crystal, space group, case, experiment, functional, result
monoclinic ScIn₂AlN₄, Cm, -, -, SevenNet-l3i5 (machine-learned potential), shear modulus (VRH average) 52.92 GPa; isotropic Young's modulus in the Voigt–Reuss–Hill (VRH) scheme 140.9 GPa
cuprite red copper oxide, -, -, "shear modulus = 10.35 GPa (Cu2O type, Hill average from single-crystal elastic constants, ultrasonic pulse), Young's modulus = 30.12 GPa, C11 = 121 GPa (cuprite, simple cubic, quoted earlier experiment), C12 = 108.6 GPa (cuprite, 293 K), C44 = 10.9 GPa (4 K, ultrasonic pulse echo)", PBEsol+SOC, shear modulus (VRH average) 5.46 GPa; isotropic Young's modulus in the Voigt–Reuss–Hill (VRH) scheme 16.16 GPa; elastic tensor component C11 142.1 GPa; elastic tensor component C12 125.5 GPa; elastic tensor component C44 4.09 GPa
tetragonal CrTaC₂, P4/mmm, lattice parameters set to VTaC₂ values, -, PET-OMat-S (machine-learned potential), shear modulus (VRH average) 154.9 GPa; isotropic Young's modulus in the Voigt–Reuss–Hill (VRH) scheme 382.7 GPa; elastic tensor component C11 441.7 GPa; elastic tensor component C12 188.0 GPa; elastic tensor component C13 93.63 GPa; elastic tensor component C33 533.3 GPa
zinc blende SiGe, F-43m, -, -, PBEsol, shear modulus (VRH average) 57.49 GPa; isotropic Young's modulus in the Voigt–Reuss–Hill (VRH) scheme 139.4 GPa; elastic tensor component C11 138.0 GPa; elastic tensor component C12 52.15 GPa; elastic tensor component C44 69.90 GPa
cubic BaSnO3, Pm-3m, -, "shear modulus = 99.9 GPa (polycrystal, 95% dense, ultrasonic pulse-echo), Young's modulus = 244 GPa (powder, ultrasonic pulse-echo), Poisson's ratio = 0.221 (polycrystal, 95% dense, ultrasonic pulse-echo)", rigid-ion Morse (force field), shear modulus (VRH average) 92.22 GPa; isotropic Young's modulus in the Voigt–Reuss–Hill (VRH) scheme 230.6 GPa; elastic tensor component C11 267.2 GPa; elastic tensor component C12 97.49 GPa; elastic tensor component C44 97.48 GPa; VRH Poisson's ratio 0.251
cubic trilithium bismuthide, Fm-3m, -, -, PET-OMat-S (machine-learned potential), shear modulus (VRH average) 19.55 GPa; isotropic Young's modulus in the Voigt–Reuss–Hill (VRH) scheme 47.35 GPa; elastic tensor component C11 36.43 GPa; elastic tensor component C12 22.71 GPa; elastic tensor component C44 38.10 GPa; VRH Poisson's ratio 0.211
rhombohedral PtNiCu₂, R-3m, -, -, EAM (force field), shear modulus (VRH average) 50.68 GPa; isotropic Young's modulus in the Voigt–Reuss–Hill (VRH) scheme 136.9 GPa; elastic tensor component C11 246.3 GPa; elastic tensor component C12 125.3 GPa; elastic tensor component C13 94.77 GPa; elastic tensor component C33 252.0 GPa
cubic Na₂TaNbO₆, Fm-3m, -, -, MACE-MPA-0 (machine-learned potential), shear modulus (VRH average) 99.45 GPa; isotropic Young's modulus in the Voigt–Reuss–Hill (VRH) scheme 252.5 GPa; total-energy difference E − E_P4mm 3.40 meV/atom